| formula | symmetry | system | method | remark | result | measured |
|---|---|---|---|---|---|---|
| Ruddlesden-Popper Ba3Zr2S7 | I4/mmm, No. 139 | - | PBE+SOC | - | computed minimum direct band gap 0.635 eV | Ba3Zr2S7 (P42/mnm): band gap 1.28 eV (single crystal, 295 K, photoluminescence peak) |
| Sn3SiSe8 | C2/m | - | DFT (PBE) | - | computed bandgap 0.00 eV | - |
| Co1 Lu4 Sn8 | Pmm2, No. 25 | (001) plane strained biaxially by +1% | MACE-MPA-0 (machine-learned potential) | - | strain energy E_s 1.403 meV atom⁻¹; average in-plane stress (tensile positive) 0.927 GPa | - |
| YAlN2 | P4/mmm | - | MACE-MPA-0 (machine-learned potential) | - | second-order elastic constant C44 111.6 GPa; Poisson's ratio (Hill) 0.229; polycrystalline longitudinal sound velocity 8.082 km s⁻¹; transverse elastic wave velocity in the polycrystal 4.790 km s⁻¹; Θ_D (elastic) 684.2 K | - |
| cubic hafnium pyrovanadate | Pa-3, No. 205 | (111) plane strained biaxially by +1.6% | DFT (PBEsol) | - | lattice constant a 8.914 angstrom; ρ_calc 3.682 g/cc; average nearest-neighbor distance 1.737 angstrom; shortest V–neighbor distance in the first coordination shell 1.692 angstrom; distance from V to its farthest first-shell neighbor 1.762 angstrom; relative change in the (111) interplanar spacing -1.664 % | unstrained HfV2O7 (Pa-3): a = 8.753 Å (diffraction) |
| Al5 Mo3 Ru3 | Cm, No. 8 | (001) plane strained biaxially by -1.2% | DFT (PBEsol) | - | density of states N(E) averaged over approximately E_F ± 0.4 eV 0.713 states/eV per atom; strain energy E_s 3.308 meV atom⁻¹; average in-plane stress (tensile positive) -3.120 GPa | - |
| O4 Pb3 Zn1 | Cm, No. 8 | lattice fixed to that of Sn3ZnO4 | HSE06@PBE | - | computed minimum direct band gap 1.673 eV | - |
| NaLaTi2O6 (sodium lanthanum titanate) | I-42m, No. 121 | - | DFT (PBEsol) | - | volume per atom 11.4 A^3/atom | - |
| wurtzite-derived magnesium germanium nitride | - | +3% uniaxial strain parallel to [010] | DFT (PBEsol) | - | distance from Ge to its farthest first-shell neighbor 1.880 angstrom; average strain perpendicular to the loading direction -1.013 % | - |
| ZrSb2 (zirconium diantimonide) | Fddd, No. 70 | (100) plane strained biaxially by -0.75% | MACE-MPA-0 (machine-learned potential) | - | volume per atom 22.8 A^3/atom | unstrained ZrSb2 (Pnnm): volume 24.13 Å³/atom (diffraction) |
| Ge4SSeTe2 | Pm | -0.8% biaxial strain in the (001) plane | optB88-vdW | - | strain energy E_s 1.037 meV atom⁻¹; average in-plane stress (tensile positive) -0.610 GPa | - |
| C3 Pb1 Si2 | Imm2, No. 44 | +1.6% uniaxial strain parallel to [010] | PBE0@PBE | - | computed minimum direct band gap 2.001 eV | - |
| GeBiSbTe4 | - | sheet, +1% biaxial strain in its plane | HSE06@PBE | doubtful | electron affinity 4.71 eV | - |
| As5 Ga5 In1 Sb1 | P3m1, No. 156 | (0001) plane strained biaxially by +2.4% | GFN1-xTB (tight binding) | - | volume per atom 25.9 A^3/atom | - |
| Al7 As6 Ga2 P3 | Cm, No. 8 | -1.5% uniaxial strain parallel to [100] | DFT (PBEsol) | - | conduction-band effective mass 0.33 mₑ | - |
| Ir1 Pt1 W6 | P4/mmm, No. 123 | - | MACE-MPA-0 (machine-learned potential) | - | lowest zone-center optical phonon frequency (negative if imaginary) 56.06 cm^-1 | - |